DFT results

r2SCAN gives the neutral v<sub>Sr</sub> defect in tetragonal ordered SrZr<sub>0.5</sub>Ti<sub>0.5</sub>O<sub>3</sub> (I4/m, tetragonal) (periodic cell with 40 atoms) a net spin magnetic moment per cell of 2 μB and a largest single-site spin moment (m<sub>max</sub>) of 0.108 μB. SevenNet-l3i5 (machine-learned potential) predicts that the (010) orthorhombic TiTaO<sub>4</sub> surface (Cmmm, orthorhombic) (6.7 Å slab) has a γ<sub>surf</sub> of 0.5 J m⁻². B3LYP gives 2H-WSe2 (P63/mmc) a calculated largest eigenvalue gap in the neighborhood of the Fermi level of 2.011 eV and a calculated gap between the highest occupied and lowest unoccupied levels of 2.011 eV. When it is measured, the band gap is 1.21 eV (indirect, bulk). r2SCAN gives the (10-10) rhombohedral PbCdTe<sub>2</sub> surface (R-3m, rhombohedral) (7.8 Å slab) an ionization potential of 5.1 eV. r²SCAN+D3(BJ) predicts that the (001) tetragonal PbF<sub>2</sub> surface (P4<sub>1</sub>2<sub>1</sub>2, tetragonal) (10.0 Å slab) (remark: doubtful: it includes the strain energy of another functional's geometry) has a γ<sub>surf</sub> of 0.5 J m⁻². PBEsol+D3(BJ) gives a sheet of Ga2TeSe (P3m1) (1 layer) a ΔE<sub>f</sub> of -0.3 eV atom⁻¹. PBE+U predicts that monoclinic NaCrF<sub>4</sub> (P2/m, monoclinic) has a largest single-site spin moment (m<sub>max</sub>) of 2.947 μB. PBEsol predicts that the (11-20) surface of Zr2CN (R-3m) (4.9 Å film) has an electron work function of 3.4 eV. LDA gives the (001) orthorhombic Cs<sub>3</sub>HF<sub>2</sub> surface (Immm, orthorhombic) (19.2 Å slab) a γ<sub>surf</sub> of 0.4 J m⁻². PBE+D3(BJ) gives the (010) surface of GaAlSb2 (Pmc21) (15.2 Å film) an electron affinity of 3.8 eV. PBEsol predicts that tetragonal TiNb (I4<sub>1</sub>/amd, tetragonal) has an a-axis length of 6.452 angstrom, a cell parameter along the c axis of 6.483 angstrom, a mass per unit volume of 6.929 g/cc, a mean nearest-neighbour (NN) spacing of 2.798 angstrom and a shortest interatomic distance d<sub>min</sub> of 2.798 angstrom. r2SCAN predicts that Ni substituting for Li in Li2CoTiO4 (C2/m) (25% Ni) has a calculated largest eigenvalue gap in the neighborhood of the Fermi level of 0.601 eV and a calculated gap between the highest occupied and lowest unoccupied levels of 0.601 eV. PBE predicts that the (001) surface of FeB-type MnB (Pnma) (8.2 Å film) has a DOS near E<sub>F</sub> (about ±0.2 eV) of 0.655 states/eV per atom, a spin polarisation of the electronic states near the Fermi level of 29.99 % and a largest single-site spin moment (m<sub>max</sub>) of 2.405 μB. PET-MAD-S 1.6 (machine-learned potential) predicts that cubic Na<sub>3</sub>AgF<sub>4</sub> (Pm-3m, cubic) has a bulk elastic modulus of 55 GPa. PBE+D3(BJ) gives the (11-20) rhombohedral ordered AlP<sub>0.75</sub>As<sub>0.25</sub> surface (R3m, rhombohedral) (5.9 Å slab) a calculated lowest direct bandgap of 0.387 eV. MACE-MPA-0 (machine-learned potential) predicts that orthorhombic Fe<sub>3</sub>CoPtNi (Amm2, orthorhombic) has a cell volume per atom of 12 Å³ per atom. r²SCAN+rVV10 predicts that a nanosheet of monoclinic Bi<sub>2</sub>InSbTe<sub>3</sub>Se<sub>3</sub> (Cm, monoclinic) (thickness 1 layer) (remark: doubtful) has an ionization potential of 5.6 eV. PBE predicts that the (001) monoclinic ordered Sn<sub>0.5</sub>Ge<sub>0.25</sub>Si<sub>0.25</sub> surface (C2/m, monoclinic) (H-terminated 22.5 Å slab) has a slab thickness between the outermost non-H nuclei of 20.54 angstrom and a smallest separation between two non-hydrogen atoms of 2.454 angstrom. r²SCAN+D4 gives monoclinic Bi<sub>2</sub>InSbTe<sub>6</sub> (Cm, monoclinic) (remark: doubtful: so small a gap may close between the k-points) a calculated bandgap of 0.1 eV. PBEsol predicts that cubic ordered Al<sub>0.75</sub>Ga<sub>0.25</sub>Sb (P-43m, cubic) has a cell volume per atom of 29 Å³ per atom. PBEsol gives monoclinic Pd<sub>3</sub>Pt<sub>2</sub>NiSi<sub>2</sub>Ge (Pm, monoclinic) a DOS near E<sub>F</sub> (about ±0.4 eV) of 0.247 states/eV per atom and an energy relative to the composition-weighted average of Pd<sub>3</sub>Pt<sub>2</sub>NiGe<sub>3</sub> and Pd<sub>3</sub>Pt<sub>2</sub>NiSi<sub>3</sub> in their Pm forms of -12.72 meV per atom. PBE gives the (11-20) surface of SnSi3 (R3m) (6.1 Å film, hydrogen-capped) an electron affinity of 3.4 eV. r2SCAN predicts that the (100) surface of Sr2MgWO6 (I4/m) (11.3 Å film) has an ionization potential of 5.6 eV. WC predicts that the Sn<sub>Ga</sub> defect (site 1 of 2) in trigonal GeGa<sub>2</sub>Sb<sub>2</sub>Te<sub>7</sub> (P3m1, trigonal) (1 of 8 replaced) has a DOS near E<sub>F</sub> (about ±0.4 eV) of 0.424 states/eV per atom. HSEsol gives alpha-quartz SiO<sub>2</sub> a calculated lowest direct bandgap of 7.779 eV. Experimentally, SiO2 (P42/mnm) has an optical gap of 8.75 eV (single crystal, 290 K, optical absorption threshold). PBE+D3(BJ) predicts that a sheet of CdCl2 (P-4m2) (4 layers) has a mean nearest-neighbour (NN) spacing of 2.497 angstrom. HSE06+D3(BJ) gives a neutral Lu interstitial in LuScSi2O7 (C2) (33-atom cell) a calculated largest eigenvalue gap in the neighborhood of the Fermi level of 4.556 eV, a calculated gap between the highest occupied and lowest unoccupied levels of 1.077 eV, a net spin magnetic moment per cell of 1 μB and a largest single-site spin moment (m<sub>max</sub>) of 0.217 μB. MACE-MPA-0 (machine-learned potential) predicts that orthorhombic ScTaFe (Fmmm, orthorhombic) has a cell volume per atom of 17 Å³ per atom. rev-vdW-DF2 predicts that trigonal ordered NbWSe<sub>2.5</sub>Te<sub>1.5</sub> (P3m1, trigonal) has an a-axis length of 3.460 angstrom and a cell parameter along the c axis of 26.62 angstrom. LDA gives the (0001) C40 NbSi<sub>2</sub> surface (P6<sub>2</sub>22, hexagonal) (10.9 Å slab) a DOS near E<sub>F</sub> (about ±0.2 eV) of 0.776 states/eV per atom. r2SCAN gives the neutral v<sub>W</sub> defect in a sheet of WS<sub>2</sub> (in-plane strain ε<sub>xx</sub> = ε<sub>yy</sub> = +1.2%, 36 atoms per cell) an ionization potential of 5.8 eV. LDA gives the (11-20) surface of silver subfluoride (Ag2F) (P-3m1) (4.4 Å film) a DOS near E<sub>F</sub> (about ±0.2 eV) of 0.257 states/eV per atom.